Calculated properties

Calculations on BaAl2S4 in Cccm with vdW-DF2 yield a volume of 27.7 Å³/atom.
With DFT-r2SCAN, we obtain for ScIn2YN4 in R3m a volume of 12.9 Å³/atom.
Calculations on half-Heusler TiPtGe in F-43m (at 12 GPa) with r2SCAN-L yield a volume of 16.6 Å³/atom.
With DFT-PBEsol, we obtain for Ba4LaNd3N4 in I4mm a volume of 28.6 Å³/atom.
Calculations on ordered Ga0.5Al0.5P in P-4m2 (at 3 GPa) with GFN1-xTB (tight binding) yield a volume of 21.0 Å³/atom.
Calculations on Ag2Ga2GeO6 in C2/m (at 12 GPa) with DFT (LDA) yield a volume of 11.0 Å³/atom.
With r2SCAN+D3(BJ)-ATM, we obtain for LaLuV2O8 in I-4m2 a volume of 13.9 Å³/atom.
When ZrH2 (I4/mmm) is measured, the volume is 9.09 Å³/atom (diffraction). Calculations on epsilon-ZrH2 in I4/mmm with DFT-PBEsol yield a volume of 8.9 Å³/atom.
Experiment gives unstrained BaTiO3 (R3m) a volume of 12.84 Å³/atom (diffraction). Calculations on rhombohedral barium titanate in R3m (+0.8% biaxial strain in the (0001) plane) with rigid-ion Morse (force field) (remark: doubtful) yield a volume of 13.0 Å³/atom.
With r2SCAN-L, we obtain for Hf2CP in P63/mmc a volume of 15.1 Å³/atom.
With GFN1-xTB (tight binding), we obtain for wurtzite beryllium selenide a volume of 17.0 Å³/atom.
Calculations on BaIr in R-3m with AM05 (remark: doubtful) yield a volume of 36.8 Å³/atom.